Simulation summary

NaLiNb2O4 (No. 164); GW (G0W0 from PBE); calculated minimum vertical band gap 2.388 eV
InGa3O6 (R3), +2.4% uniaxial strain along [0001]; revPBE; calculated minimum vertical band gap 1.911 eV [experiment: In0.5Ga1.5O3 (alloy, monoclinic beta-Ga2O3 type (dominant), C2/m): band gap 4.55 eV (film)]
α-cristobalite silica; PBE+D3(BJ); calculated minimum vertical band gap 5.654 eV [experiment: SiO2 (P42/mnm): optical gap 8.75 eV (single crystal, 290 K, optical absorption threshold)]
ordered Zr0.5Ti0.5O2 (No. 115), P = 2 GPa; DFT (PBEsol); calculated minimum vertical band gap 2.396 eV [experiment: Zr0.5Ti0.5O2 (alloy, Pbcn) at ambient pressure: band gap 3.65 eV (diffuse reflectance at room temperature)]